Calculated properties

[rSCAN] ScInAlN3 (I4mm), -1% uniaxial strain along [110]: theoretical E_g = 1.17 eV
[DFT (PBEsol)] Pb₂TiSnO₆ (P4/mmm): formation energy from the elements = -1.92 eV per atom
[DFT (PBEsol)] 2H-gallium phosphide, +0.8% uniaxial strain along [11-20]: lattice parameter a = 3.832 angstrom, unit cell dimension c = 6.308 angstrom, volumetric mass density = 4.149 g cm⁻³, ⟨d_NN⟩ = 2.351 angstrom, smallest first-neighbour distance of phosphorus = 2.351 angstrom, largest P–ligand distance in the first coordination shell = 2.362 angstrom [experiment: GaP (P63mc): a = 3.839, c = 6.34 Å (nanostructure, powder X-ray diffraction); unstrained GaP (F-43m): density 4.1297 g/cm³ (single crystal, 300 K)]
[DFT (PBE)] titanium dioxide (TiO₂) (P3₁21): single-crystal elastic constant C33 = 95.47 GPa, single-crystal elastic constant C44 = 10.73 GPa, Poisson's ratio from the Hill-averaged bulk and shear moduli = 0.400, polycrystalline longitudinal sound velocity = 6.360 km s⁻¹, polycrystalline transverse sound velocity = 2.594 km s⁻¹, Debye temperature derived from elastic moduli = 321.6 K [experiment: TiO2 (phase not stated): Poisson's ratio 0.28 (polycrystal, 298 K), Debye temperature 778 K (calorimetric); TiO2 (rutile, P42/mnm): longitudinal speed of sound 9.15 km/s (polycrystal), transverse speed of sound 5.04 km/s (isotropic polycrystalline average)]
[rSCAN] Mn6GaSnC2 (P4/mmm): density of states N(E) averaged over approximately E_F ± 0.2 eV = 0.721 states/eV per atom, DOS spin polarization near E_F = -35.26 %, largest local spin magnetic moment μ_spin = 2.838 μB
[rev-vdW-DF2] BiSbTe₃ (P3m1), at 1 GPa: mean atomic volume = 32.8 A^3/atom
[DFT (PBEsol)] Cr₃TlB₄ (Pmmm): formation energy from the elements = -0.18 eV per atom
[DFT (PBE)] CdZn₃O₄ (P4̄3m): CBM effective mass = 0.09 m0